DFT results

## orthorhombic Sc2TaCo [Imm2], biaxially strained by +2% in the (010) plane
HSEsol results
theoretical band gap: 0.00 eV

## orthorhombic VCu2 [Cmcm]
AM05 results
density of states within about 0.4 eV of the Fermi level: 0.945 states/eV per atom

## tetragonal Zn4O3Se [I-42m]
RPA@r2SCAN results
remark: doubtful: it includes the strain energy of another functional's geometry
formation energy: -1.40 eV per atom

## Hf2AlN [R3m]
r²SCAN results
density: 10.61 g/cm³
mean distance to the nearest neighbour: 2.404 Å
lattice constant a: 3.164 Å
lattice constant c: 21.56 Å
mean distance from the Al site to its 12 nearest neighbours: 3.055 Å

## monoclinic U2CoS5 [C2/c]
PBEsol results
volume: 17.4 Å³ per atom

## monoclinic Ti2Rh2ZnGa [C2/m]
SCAN+rVV10 results
density of states within about 0.2 eV of the Fermi level: 0.526 states/eV per atom

## triclinic C10H6Cl2N2S2 [P-1], at a pressure of 2 GPa
HSE06+D3(BJ) results
mean electron effective mass: 0.77 electron masses

## orthorhombic NbTa5Mo6 [Immm]
r²SCAN results
longest distance from Nb to its first shell of neighbours: 2.784 Å

## cubic MgVRh2 [Fm-3m]
PBEsol results
elastic Debye temperature: 305.8 K

## wolframite-type NiMoO4
r²SCAN results
largest spin moment on one atom: 1.639 μB
measured: NiMoO4 (C2/m): ordered moment = 1.45 μB (for Ni, 1.5 K, neutron powder diffraction)

## tetragonal CaAuGa6 [P4/mmm], biaxially strained by -1.5% in the (001) plane
MACE-MPA-0 (machine-learned potential) results
volume: 20.3 Å³ per atom

## IrCo5Al6 [Cmmm]
WC results
density of states within about 0.4 eV of the Fermi level: 0.449 states/eV per atom

## gamma-TiAl, uniaxially strained by +0.75% along [110]
LDA results
remark: without LO-TO splitting
highest zone-center phonon frequency: 320 cm⁻¹

## Cs2BaCdAs2 [I4mm]
r²SCAN results
volume: 38.8 Å³ per atom

## trigonal CaZn5Se2Te4 [P3m1]
PBEsol results
mean electron effective mass: 0.11 electron masses

## In3Sc2N5 [C2/m], +3% uniaxial strain along [001]
r²SCAN results
longest distance from Sc to its first shell of neighbours: 2.333 Å
mean transverse strain: -0.560 %

## wolframite-type MgWO4 [P2/c], -1.5% uniaxial strain along [010], other dimensions held
r²SCAN results
energy relative to the unstrained cell: 2.183 meV/atom
uniaxial stress, positive in tension: -3.784 GPa

## tetragonal Ag4Pt4Bi [I4/mmm]
PBEsol results
formation energy: 0.04 eV per atom

## C8H10N2O6 [P1], +2.4% uniaxial strain along [100]
LDA results
theoretical smallest direct gap: 2.625 eV

## WOS [P4/nmm]
PBEsol results
volume: 13.9 Å³ per atom

## hexagonal Fe3Ir [P6_3/mmc], biaxially strained by +3% in the (0001) plane
WC results
density of states within about 0.2 eV of the Fermi level: 1.321 states/eV per atom

## SnGe3Se2Te2 [R3m], -2.25% uniaxial strain along [1-100]
rev-vdW-DF2 results
energy relative to the unstrained cell: 2.746 meV/atom
uniaxial stress, positive in tension: -1.444 GPa

## tetragonal BaMgBi2 [I4/mmm]
HSE06 results
formation energy: -0.78 eV per atom

## orthorhombic BaSrHfS4 [Cmmm], biaxially strained by +0.5% in the (001) plane
HSE06 results
theoretical band gap: 1.54 eV

## rhombohedral P, biaxially strained by -2% in the (0001) plane
r2SCAN+rVV10 results
reflectance at 589 nm: 57.55 %
refractive index at 589 nm: 4.457
extinction coefficient at 589 nm: 3.495
refractive index at 193 nm: 1.411
extinction coefficient at 193 nm: 3.260
measured: unstrained P (yellow, I-43m): refractive index = 2.1442 (at 589 nm, 298 K)

## L12 TiPd3, biaxially strained by +2.4% in the (111) plane
SevenNet-l3i5 (machine-learned potential) results
energy relative to the unstrained cell: 13.02 meV/atom
mean in-plane stress, positive in tension: 5.397 GPa

## monoclinic CuP2VS6 [P2/c]
PBEsol+SOC results
remark: not the ground state
net magnetic moment: 0.20 μB per atom

## monoclinic In5AlP6 [Pm], +2.25% biaxial strain in (010), no Poisson relaxation
PBE0-1/3 results
theoretical smallest direct gap: 2.490 eV

## monoclinic C14H8Se2 [P2_1/c]
B3PW91 results
theoretical smallest direct gap: 3.590 eV

## cubic Pt7Ag [Fm-3m]
WC results
theoretical band gap: 0.00 eV

## monoclinic MnNi2 [P2_1/m], under uniaxial strain of +3% in the [100] direction, other dimensions fixed
PBEsol results
density of states within about 0.4 eV of the Fermi level: 1.291 states/eV per atom
largest spin moment on one atom: 2.891 μB
energy relative to the unstrained cell: 8.207 meV/atom
uniaxial stress, positive in tension: 7.836 GPa

## Cs2UO4 [Cmmm]
r²SCAN results
static dielectric constant: 7.8